DFT results

Ni-Al compound NiAl2 in Fm-3m by LDA (VWN) → calculated bandgap 0.00 eV
D022 AlNi3 by PBEsol+DMFT → calculated bandgap 0.00 eV; vs lab value: AlNi3 (Cu3Au type, Pm-3m): band gap 0 eV (a metal, no gap)
Ag4Cu in I4/mmm by r2SCAN → calculated bandgap 0.00 eV
Co8N (cobalt nitride) in Fm-3m, +1.5% shear strain between [001] and [110] by LDA → calculated bandgap 0.00 eV
YVN2 in P63/mmc by HSE06 → calculated bandgap 0.24 eV
ZrHgAg2S2TeSe in P1 by HSE06 → calculated bandgap 1.18 eV
InCd2AgSe2S2 in Fmm2 by HSE12 → calculated bandgap 1.78 eV
Pb3MgS4 (lead magnesium sulfide) in R-3m by PBEsol → calculated bandgap 0.21 eV
Hg2PbZnSeTe3 in Pmm2, on the lattice of ZnCdHg2SeTe3 by M05-2X → calculated bandgap 2.40 eV
LiAlO2 (lithium aluminum oxide) in I-42d, on the lattice of LiGaO2 by DD-RSH-CAM → calculated bandgap 9.07 eV
SrZnO2 (strontium zinc oxide) in Cmcm by HISS → calculated bandgap 4.76 eV; vs lab value: SrZnO2 (Pnma): band gap 3.95 eV (nanostructure, optical absorption edge)
Sc-Zn-Ga compound Sc3ZnGa2 in P4/mmm by HSE06 → calculated bandgap 0.00 eV